DFT results

We ran HSE on Rh2Ga2Sn (P-3m1) and found that its elastic constant C33 is 263.2 GPa, its elastic constant C44 is 30.35 GPa, its polycrystalline Poisson's ratio ν (Hill average) is 0.358, its aggregate compressional wave velocity VP is 4.841 km s⁻¹, its aggregate shear-wave velocity VS is 2.277 km s⁻¹ and its Debye temperature derived from elastic moduli is 297.9 K.
When VIrMn (P63/mmc) is calculated with RPA@r²SCAN, the formation energy per atom is -0.27 eV per atom.
We ran HISS on SrLaPt2Ge6 (Amm2) and found that its DOS near EF (about ±0.2 eV) is 0.248 states/eV per atom.
When Ba2La2AgAuSe2Te4 (Amm2) is calculated with GGA-PBEsol, the K0 is 43 GPa.
When Nb2Pb (I4/mmm) is calculated with r²SCAN-L, the DOS near EF (about ±0.2 eV) is 0.451 states/eV per atom and the avg. Fermi velocity vF is 4.238 10⁵ m/s.
When Al8PAs5Sb2 (R3m) is calculated with HSE12+SOC, the calculated energy band gap is 1.08 eV.
We ran PET-OMAD-S (machine-learned potential) on Sc3HfNb2P6 (C2/m) and found that its Hill shear modulus is 67.48 GPa, its VRH Young's modulus is 172.3 GPa, its polycrystalline Poisson's ratio ν (Hill average) is 0.276, its aggregate compressional wave velocity VP is 6.264 km s⁻¹, its aggregate shear-wave velocity VS is 3.482 km s⁻¹ and its Debye temperature derived from elastic moduli is 448.8 K.
When Mg2SeTe (P4/mmm) is calculated with r²SCAN+D3(BJ), the atomic volume is 23.0 A^3/atom.
We ran r²SCAN+D3(BJ) on LiTaO3 (lithium tantalate) (P-1) and found that its formation energy per atom is -2.89 eV per atom. When LiTaO3 (hexagonal, R3c) is measured, the formation enthalpy is -1419.2 kJ/mol (298 K).
We ran HISS on Ga4BP5 (I-4) and found that its atomic volume is 18.0 A^3/atom.
We ran GGA-PBEsol on MgGaAsO (Pca21) and found that its K0 is 81 GPa.
We ran DFT-LDA on SrCaGaSbO6 (I-4) (remark: doubtful) and found that its reciprocal of the direction-averaged inverse hole effective mass is 1.393 m0.
We ran GGA-PBEsol on Ag2ScF5 (Immm) and found that its formation energy per atom is -2.39 eV per atom.
When CuAu-ordered copper gallium diselenide is calculated with SevenNet-l3i5 (machine-learned potential), the atomic volume is 22.6 A^3/atom. In experiments on CuGaSe2 (I-42d), the volume is 21.76 Å³/atom (293 K, diffraction).
We ran DD-RSH-CAM on MgAl2TiO6 (R3) and found that its calculated energy band gap is 7.31 eV.
We ran GGA-PBEsol on D022 NbPd3 (-1% biaxial strain parallel to (110)) and found that its DOS near EF (about ±0.2 eV) is 0.463 states/eV per atom, its avg. Fermi velocity vF is 4.597 10⁵ m/s, its elastic strain energy is 3.953 meV per atom and its average in-plane normal stress (+ tensile, − compressive) is -4.274 GPa.